Lattice constant c, by material and method

γ-In2Se3 (P61). Experiment gives 19.34 Å (γ). Calculations give 19.43 Å with GGA-PBEsol.

LuAgSi (P-62m). Experiment gives 4.11 Å. Calculations give 4.119 Å with r2SCAN meta-GGA.

Ag3AsSe3 (R3c). In the lab it is 8.759 Å (diffraction). Calculations give 8.376 Å with GGA-PBEsol, 8.962 Å with r2SCAN meta-GGA and 9.264 Å with GGA-PBE.

GdRh2Si2 (I4/mmm). In the lab it is 9.986 Å (ThCr2Si2-type tetragonal, powder X-ray diffraction). Calculations give 9.983 Å with PBE0, 10.02 Å with r2SCAN meta-GGA, 9.993 Å with r²SCAN+rVV10, 9.999 Å with HSE06 hybrid DFT and 10.06 Å with GGA-PBE.

Y3CuSiSe7 (P63). Measurements give 5.954 Å (single crystal, single-crystal X-ray diffraction). Calculations give 6.035 Å with r2SCAN meta-GGA.

BaCo2P2O8 (R-3). Experiment gives 23.216 Å (298 K, diffraction). Calculations give 24.18 Å with GGA-PBE and 23.38 Å with r2SCAN meta-GGA.

Chevrel phase CaMo6Se8. Measurements give 11.83 Å (rhombohedral, hexagonal axes). Calculations give 11.91 Å with r2SCAN meta-GGA.

KGdS2 (R-3m). In the lab it is 21.89 Å (α-NaFeO2 type, X-ray diffraction), 21.917 Å (293 K, diffraction) and 21.901 Å (X-ray diffraction). Calculations give 21.74 Å with GGA-PBEsol.